DFT results

zinc blende cadmium(II) oxide(110), film thickness 3.5 Å by GGA-PBE -> theoretical E$_{g}$^dir 0.954 eV; vs experiment: bulk CdO (rock salt, Fm-3m): smallest direct gap = 2.3 eV
zinc blende cuprous chloride(110), film thickness 7.5 Å by HSE06 hybrid DFT -> theoretical E$_{g}$^dir 3.156 eV; vs experiment: bulk CuCl (F-43m): band gap = 3.3 eV (approximate)
ordered Hf$_{0.5}$Ti$_{0.5}$O$_{2}$(100) [C2/m, no. 12], film thickness 18.1 Å by GGA-PBEsol -> theoretical E$_{g}$^dir 3.432 eV
Li4OI2 [I4/mmm], sheet, 2 layers by PBE+D3(BJ) -> theoretical E$_{g}$^dir 4.610 eV
ordered CdS$_{0.5}$Se$_{0.5}$(11$\bar{2}$0) [R$\bar{3}$m, no. 166], film thickness 3.9 Å by r2SCAN meta-GGA -> theoretical E$_{g}$^dir 1.330 eV
cubic strontium difluoride(311) [Fm$\bar{3}$m, no. 225], film thickness 10.4 Å by WC -> theoretical E$_{g}$^dir 5.574 eV
disodium selenate(010) [Fddd, no. 70], film thickness 12.9 Å by GGA-PBE -> theoretical E$_{g}$^dir 3.063 eV
tetragonal stannous oxide, two-dimensional crystal, 3 ML by optB88-vdW -> theoretical E$_{g}$^dir 1.923 eV; vs experiment: bulk SnO (P4/nmm): smallest direct gap = 2.27 eV
β-GaS [P63/mmc], sheet, 4 layers by HSE06@PBE -> theoretical E$_{g}$^dir 2.871 eV; vs experiment: bulk GaS (P63/mmc): smallest direct gap = 2.79 eV (powder, diffuse reflectance)
ordered Hf$_{0.5}$Zr$_{0.5}$SnS$_{4}$ [Pm, no. 6] by rev-vdW-DF2 -> theoretical E$_{g}$^dir 1.184 eV
rhombohedral bismuth triselenide [R$\bar{3}$m, no. 166], two-dimensional crystal, 3 ML by HSE06@PBE -> theoretical E$_{g}$^dir 0.713 eV; vs experiment: Bi2Se3 (tetradymite-type layered, R-3m): optical gap = 0.82 eV (few layers, film, 2 layers, optical absorption)
ilmenite-type magnesium metastannate by HSE06@PBE -> theoretical E$_{g}$^dir 4.800 eV
Al1 N2 Y1 [P3m1, no. 156] by HSEsol -> theoretical E$_{g}$^dir 3.581 eV
ordered ZnSe$_{0.5}$Te$_{0.5}$(11$\bar{2}$0) [R3m, no. 160], film thickness 6.3 Å by GLLB-SC -> theoretical E$_{g}$^dir 2.951 eV; vs experiment: bulk ZnSe0.5Te0.5 (alloy, F-43m): band gap = 2.3 eV
α-cristobalite SiO2 [P41212], (100) surface, 7.6 Å film by BLYP -> theoretical E$_{g}$^dir 5.710 eV; vs experiment: bulk SiO2 (P42/mnm): optical gap = 8.75 eV (single crystal, 290 K, optical absorption threshold)
As4 I3 P3 [Cm, no. 8], two-dimensional crystal, 1 monolayer by PBE+D3(BJ) -> theoretical E$_{g}$^dir 0.366 eV